AlN2Sc (#160); HSE06; computed band gap: 4.18 eV
Au4CuSn3 (#25); r2SCAN; density of states within about 0.2 eV of the Fermi level: 0.335 states/eV per atom
AlPSZn (#160), under biaxial strain of +2% in the (10-10) plane, other dimensions fixed; PBE0-1/3; computed smallest direct gap: 4.145 eV
Br8SnZr (#3); HSE06+D3; density: 4.053 g/cm³; mean distance to the nearest neighbour: 2.545 Å; lattice constant a: 6.601 Å; lattice constant b: 8.044 Å; lattice constant c: 6.864 Å; β of the conventional cell: 107.3 °
W2CuCS2 (P3m1); HSE12s; computed band gap: 0.00 eV
Al3InP4 (#6); PET-OMAD-S (machine-learned potential); shear modulus (Hill average): 37.60 GPa; Young's modulus (Hill average): 97.08 GPa; Poisson's ratio (Hill average): 0.291; Vickers hardness (empirical estimate): 5.677 GPa; longitudinal speed of sound in a polycrystal: 6.444 km/s; transverse speed of sound in a polycrystal: 3.498 km/s
Al3GaN3P (#38), at 1.5 GPa; r2SCAN; volume: 12.6 Å³ per atom
omega-Nb (#191); r2SCAN; volume: 18.4 Å³ per atom [experimental value: Nb (Im-3m): volume 18.56 Å³/atom (diffraction)]